Computed values

At the HSE level, rock-salt CaO (Fm-3m) shows a calculated smallest direct gap of 5.73 eV. In the lab, CaO (Fm-3m) shows a smallest direct gap of 7.08 eV (assigned to Γ though others put the least direct gap at X, at an unstated temperature).
At the HSE level, InTeS (No. 14) shows a calculated smallest direct gap of 1.04 eV and a calculated band gap with SOC of 0.48 eV.